compound & space group & case & observed & functional & remark & result \\
\hline
Ti2MoCo & P4/mmm & - & - & MACE-MPA-0 (machine-learned potential) & - & Voigt–Reuss–Hill shear modulus 40.82 GPa; Hill-averaged Young's modulus 112.9 GPa; elastic modulus C$_{11}$ 237.6 GPa; elastic modulus C$_{12}$ 124.5 GPa; elastic modulus C$_{13}$ 119.3 GPa; elastic modulus C$_{33}$ 240.9 GPa \\
rhombohedral Ga$_2$PF & R3m & - & - & rev-vdW-DF2 & - & formation energy -1.00 eV atom⁻¹ \\
orthorhombic Zr$_3$N$_2$O$_3$ & Cmcm & (001) in-plane biaxial strain of +2.4% & - & GGA-PBE & - & average electron effective mass 1.01 m_e \\
hexagonal CsAuO$_2$ & P6$_3$/mmc & - & - & GGA-PBEsol & - & average volume per atom 16.5 Å3/atom \\
villiaumite (sodium fluoride) & - & - & band gap = 11.6 eV (NaCl structure) & DFT-LDA & - & calculated band gap 6.72 eV \\
cubic germanium monosulfide & Fm-3m & - & GeS (Pnma): formation enthalpy = -69 kJ/mol (298 K) & r²SCAN & doubtful: it includes the strain energy of another functional's geometry & formation energy -0.15 eV atom⁻¹ \\
cubic copper manganese antimonide & F-43m & - & - & r²SCAN & not the ground state & net magnetization 1.57 μ_B/atom \\
TaWS4 & - & sheet & - & DFT-LDA & - & E$_{vac}$ − E$_F$ 6.08 eV \\
tetragonal PbTi$_2$SnO$_6$ & P4mm & (110) in-plane biaxial strain of +0.75% & - & r²SCAN & - & perpendicular strain ε$_⊥$ along the (110) normal -0.567 % \\
niobium diselenide & - & 2D sheet & - & GGA-PBEsol & - & near-Fermi-level density of states (DOS, window half-width ≈ 0.2 eV) 0.684 states/eV per atom \\
monoclinic WTa$_2$Ge$_2$Si$_4$ & C2 & - & - & MACE-MPA-0 (machine-learned potential) & - & incompressibility 236 GPa \\
Cs3Rb2Br2I3 & I4/mmm & +2.4% uniaxial strain along [001], other dimensions held & - & GGA-PBE & - & calculated lowest direct bandgap 3.743 eV \\
tetragonal B$_2$AsSb & P-4m2 & (001) in-plane biaxial strain of +2% & - & WC & - & energy difference ΔE with respect to the unstrained lattice 9.269 meV/atom; avg. in-plane stress (+ = tension) 4.446 GPa \\
TiMo3Co8 & P-4m2 & +2% biaxial strain in the (001) plane, other dimensions held & - & GGA-PBEsol & - & near-Fermi-level density of states (DOS, window half-width ≈ 0.4 eV) 1.630 states/eV per atom; electron spin polarization in an energy window around E$_F$ -14.30 %; largest atomic spin magnetic moment 0.665 μB; avg. in-plane stress (+ = tension) 10.68 GPa \\
hexagonal silicon carbide & P-6m2 & - & SiC (3-layer polytype, F-43m): highest zone-centre phonon = 795 cm⁻¹ (Raman) & rev-vdW-DF2 & without LO-TO splitting & ω$_{max}$(Γ) 999 cm-1 \\
CdZnSSe & R3m & - & - & GGA-PBEsol & without LO-TO splitting & ω$_{max}$(Γ) 299 cm-1 \\
orthorhombic HfTi$_3$O$_8$ & C222 & uniaxial strain ∥ [100]: +1.5% & - & GGA-PBEsol & - & energy difference ΔE with respect to the unstrained lattice 1.276 meV/atom; uniaxial stress (tension positive) 2.364 GPa \\
Al3PAsSb & Cm & - & - & GGA-PBE & - & average volume per atom 24.8 Å3/atom \\
MoH & P42/mmc & - & - & GGA-PBEsol & - & average volume per atom 9.3 Å3/atom \\
orthorhombic Pr$_3$Ni$_4$Ge$_4$ & Immm & - & - & GGA-PBE & - & lattice constant a 4.157 angstrom; b 4.191 angstrom; lattice parameter c 23.99 angstrom \\
cubic Li$_2$TaNbO$_6$ & Fm-3m & - & - & LDA+U & - & calculated lowest direct bandgap 1.895 eV \\
α-GeSe & Pnma & -1.6% biaxial strain in the (100) plane & unstrained GeSe (orthorhombic, Pnma): band gap = 1.16 eV & GW (G₀W₀@PBE) & - & calculated band gap 0.49 eV \\
ScInN2 & I41/amd & - & - & DFT-LDA & doubtful: it includes the strain energy of another functional's geometry & formation energy -1.15 eV atom⁻¹ \\
hexagonal LaGa$_2$ & P6/mmm & cell parameters taken from LaCu$_2$ & - & GGA-PBE & - & near-Fermi-level density of states (DOS, window half-width ≈ 0.2 eV) 0.614 states/eV per atom; mean Fermi speed 4.374 10⁵ m/s \\
tetragonal potassium disilicate & I4$_1$/a & (110) in-plane biaxial strain of +1% & unstrained K2Si2O5 (Cc): volume = 15.15 Å³/atom (150 K, diffraction) & PET-OMAD-S (machine-learned potential) & - & average volume per atom 16.6 Å3/atom \\
rhombohedral KInS$_2$ & R-3m & cell parameters taken from KLuS$_2$ & - & rSCAN & - & average electron effective mass 0.23 m_e \\
tetragonal Ga$_3$PAs$_2$ & I-4m2 & cell parameters taken from Al$_3$PAs$_2$ & - & GGA-PBE & - & mean NN distance 2.438 angstrom; mean bond length between the Ga site and its 4 nearest neighbours 2.448 angstrom \\
Mn2PtCdSb2 & Pm & - & - & GGA-PBE & doubtful: it includes the strain energy of another functional's geometry & formation energy 0.08 eV atom⁻¹ \\
tetragonal Fe$_9$Ga$_2$Si & I4/mmm & - & - & GGA-PBE & - & near-Fermi-level density of states (DOS, window half-width ≈ 0.4 eV) 0.907 states/eV per atom; electron spin polarization in an energy window around E$_F$ -28.22 %; largest atomic spin magnetic moment 2.473 μB \\
tetragonal MnGaGe & P4/nmm & - & a = 3.963, c = 5.895 Å (Cu2Sb type) & GGA-PBE & - & lattice constant a 3.943 angstrom; lattice parameter c 5.873 angstrom; D$_{calc}$ 7.176 g/cm3; mean NN distance 2.530 angstrom; smallest first-neighbour distance of germanium 2.518 angstrom; maximum first-shell bond length around germanium 2.790 angstrom \\
ZrTiSi2 & Pmn21 & - & - & PET-OMAD-S (machine-learned potential) & - & incompressibility 142 GPa \\
Mg3Hf2O7 & Cmc21 & - & - & revPBE & - & average electron effective mass 0.43 m_e \\